Crystal; Symmetry; Case; Method; Remark; Result; lab value
Rb2PtP2; Cmcm; -; r2SCAN+rVV10; -; "min. optical phonon freq. (Γ point) 40 1/cm; max. Gamma-point phonon frequency (incl. LO/TO splitting) 505 1/cm"; -
Ca2Mg3Al; P63/mmc; -; r²SCAN; -; "width of the spectral range with hyperbolic behavior 0.00 eV; CIELAB chroma 1; CIELAB lightness 88; redness (a*) 0.00; CIELAB b* 1; smallest principal value of ħω_p 3.12 eV"; -
Pb2ThO4; P4/mmm; -; r²SCAN; -; electron band mass 0.38 m_0; -
Sc2MgRe; Fm-3m; -; r²SCAN; -; net magnetic moment μ 0.00 μ_B/atom; -
CsClF2; P63/mmc; -; HSE; -; calculated energy band gap 5.59 eV; -
tetragonal AgI; P4/nmm; -; HSE; -; calculated direct band gap 2.38 eV; AgI (P63mc): band gap = 2.8 eV
antiperovskite Mg3BiN; -; -; r2SCAN+rVV10; -; calculated energy band gap 1.12 eV; -
lithium hexafluoroniobate; R-3; -; r²SCAN; -; "frequency of the highest optical mode at q = 0 neglecting LO–TO splitting 686 1/cm; position of the strongest Raman peak 686 1/cm; differential Raman cross-section per unit volume of the most intense peak above 50 cm⁻¹ 69.7 10⁻⁹ per cm and steradian; total Raman efficiency S_tot for shifts above 50 cm⁻¹ without LO lines 152.6 10⁻⁹ per cm and steradian; area fraction of the most intense Raman band among all bands above 50 cm⁻¹ (excluding longitudinal modes) 46 %"; -
cesium zinc phosphate; Pna21; -; HSE; without LO-TO splitting; top zone-centre optical mode 1152 1/cm; -
LuInTe; P4/nmm; -; r2SCAN+rVV10; -; "density 8.68 g/cc; E_hull (compound itself excluded from the hull) 176 meV atom⁻¹; crystal binding energy relative to isolated atoms 4.13 eV atom⁻¹; density of states at the Fermi level 0.75 per eV per atom"; -
TaH; P4/nmm; -; GGA-PBEsol; -; formation energy per atom -0.23 eV atom⁻¹; -
CaNi2Si2; I4/mmm; -; r²SCAN; -; calculated energy band gap 0.00 eV; -
L12 Mn3Rh; -; -; r²SCAN; -; volume 14.1 Å³ per atom; -
cotunnite-type thorium disulfide; -; -; r²SCAN; -; volume 22.6 Å³ per atom; volume = 22.29 Å³/atom (diffraction)
barium zincate; Cmcm; -; the Bethe-Salpeter equation (on r2SCAN's bands); -; "lowest singlet exciton binding energy from the Bethe–Salpeter equation 0.451 eV; energy of the first non-dark singlet exciton relative to the lowest singlet 288 meV; ΔEST 70.2 meV"; -
ScCu4Ga; Cmmm; -; r²SCAN; -; net magnetic moment μ 0.00 μ_B/atom; -
NaReN2; R3m; temperature: 300; Boltzmann equation in r2SCAN; -; "orientation-averaged phonon thermal conductivity at 300 K from r²SCAN Boltzmann transport calculations 67.36 W/mK; Wigner coherence term as a fraction of the total lattice thermal conductivity at 300 K (r2SCAN, Boltzmann transport) 0.0 %"; -
CaPdAl; Pbcm; -; r²SCAN; -; formation energy per atom -0.76 eV atom⁻¹; -
LaRuN2; P4/mmm; -; GGA-PBEsol; -; "ρph(300 K) along the most conductive axis 12.96 μΩ-cm; ratio of the largest to the smallest principal resistivity 14.85; electron-phonon resistivity at 77 K in the Ziman approximation 2.75 μΩ-cm; temperature coefficient of the phonon-limited resistivity at 300 K 0.395 % per K; Drude relaxation time at 300 K 7.7 fs; Drude plasma frequency ωp from PBEsol 5.82 eV"; -
Au2InPb3; P-4m2; -; linear response in r2SCAN; -; electron-phonon coupling constant λ (r2SCAN) 0.87; -
AgBrCl; P-1; wavelength: 633, thickness: 10; r²SCAN; -; "CIELAB b* 8; CIELAB chroma 9; solar absorptivity of a planar surface 63 %; visible light transmittance of a film 10 nm thick 68 %; width of the spectral range with hyperbolic behavior 1.36 eV; ΔR between polarizations at 633 nm 50 points"; -
MgSeO3; Pnma; -; r2SCAN+rVV10; -; "density 4.48 g/cc; E_hull (compound itself excluded from the hull) 17 meV atom⁻¹; crystal binding energy relative to isolated atoms 4.43 eV atom⁻¹"; -
CaPdSi3; Cmm2; -; linear response in r2SCAN; -; electron-phonon coupling constant 0.52; -
AgZn2InS4; I-42m; -; r²SCAN; -; "density 4.56 g/cc; E_hull (compound itself excluded from the hull) 18 meV atom⁻¹; crystal binding energy relative to isolated atoms 3.26 eV atom⁻¹"; -